Within the study of adsorption in HSE06+D4 (starting from r2SCAN's structures), the (0 0 1) surface of Bi1 Hf1 Ni1 (Pmma) is found to have a ΔE_ads of H (HSE06-D4) of 0.40 eV, a CO adsorption energy (HSE06+D4) of -0.12 eV and a HSE06+D4 adsorption energy difference ΔE_H* − ΔE_CO* of 0.52 eV. Within DFT-r2SCAN, S3 Sc1 Tb1 (Pnma) is found to have a modulus of rigidity of 39 GPa and a Young modulus of 101 GPa. ordered Ga0.75Al0.25Sb (P-43m) was studied in r2SCAN+rVV10, where its heat of formation equals -0.2 eV per atom. Se at an interstitial site in moganite (silica) (C2/c) was studied in the study of a defect (r2SCAN, against HSE06's band edges), where its midgap interstitial formation energy E_form relative to the elemental phase equals 4.49 eV. The (2 2 -1) surface of Bi5 Cd2 In1 (Cm) was studied in r2SCAN+rVV10, where its E_surf equals 0.5 J/m^2. Within r2SCAN+rVV10, the (0 0 1) surface of Ba1 Ge2 P2 (P42mc) is found to have an E_surf of 0.9 J/m^2. Within r2SCAN+rVV10, the (1 1 0) surface of Al4 Ge1 Sb2 Se1 (I-42m) is found to have an E_surf of 0.8 J/m^2. A neutral O vacancy in Ni2GeO4 (Fd-3m) (O-rich) was studied in r2SCAN+U, where its formation energy E_f equals 4.4 eV. The (101) surface of BiScO4 (P2/c) was studied in DFT-PBEsol, where its E_surf equals 0.9 J/m^2. Within DFT-r2SCAN, the (1 3 0) surface of As2 K2 Si1 (Ibam) is found to have an E_surf of 0.3 J/m^2. Within RPBE, the (1 1 0) surface of Heusler Co2ZnGe is found to have a ΔE_N (RPBE) of 0.13 eV. Within G0W0@r2SCAN, before the exciton, cubic magnesium silicide is found to have a calculated G₀W₀ quasiparticle gap (excitonic effects neglected) of 0.77 eV. Ga2 Ge2 O7 (P21/c) was studied in DFT-r2SCAN, where its atomic volume equals 12 Å³/atom. TaMoBC (Cmcm) was studied in DFT-r2SCAN, where its density equals 11.60 g/cm³, its crystal binding energy relative to isolated atoms equals 7.48 eV per atom and its DOS at the Fermi level equals 0.215 per eV per atom. Within r2SCAN+rVV10, Ag1 Ba3 Cu1 (C2/m) is found to have a density of 4.71 g/cm³, a decomposition energy (negative if stable) of 39 meV atom⁻¹, a crystal binding energy relative to isolated atoms of 2.85 eV per atom and a DOS at the Fermi level of 0.96 per eV per atom. Within DFT-r2SCAN, the (11-20) surface of gadolinium scandate (P63cm) is found to have an IP of 5.8 eV. Experimentally, AgCd2GaS4 (Pmn21) has a band gap of 2.15 eV (300 K). Within an optimally tuned hybrid with spin-orbit coupling, AgCd2GaS4 (Pmn21) is found to have a calculated energy band gap of 2.7 eV. Within DFT-r2SCAN, Hf2 N3 Na1 (Cmcm) is found to have a modulus of rigidity of 61 GPa and a Young modulus of 158 GPa. FeSi-type RuGe was studied in DFT-PBEsol, where its density equals 10.24 g/cm³ and its decomposition energy (negative if stable) equals 11 meV atom⁻¹. Within revTPSS, Ge64 Pd1 (R-3m) is found to have a density of 5.31 g/cm³ and a DOS at the Fermi level of 0.02 per eV per atom. The (5 1 1) surface of Ga1 Mo4 S4 Se4 (F-43m) was studied in DFT-r2SCAN, where its E_surf equals 0.6 J/m^2. Within DFT-r2SCAN, a dilute Cr solute in Pd2B (Pnnm) is found to have a Pd-site substitutional solution enthalpy of Cr of 0.69 eV, an E_sol(Cr_Pd) at the solubility limit of 1.35 eV, a misfit volume of substitutional chromium on the palladium sublattice of 1.0 Å3 and a binding energy between a vacancy and substitutional chromium on the palladium site of 0.27 eV. Within r2SCAN+rVV10, Ba1 Li2 Si1 (Pmmn) is found to have a heat of formation of -0.3 eV per atom. The (0001) surface of aluminum monotelluride (P-3m1) was studied in r2SCAN+rVV10, where its E_surf equals 0.1 J/m^2.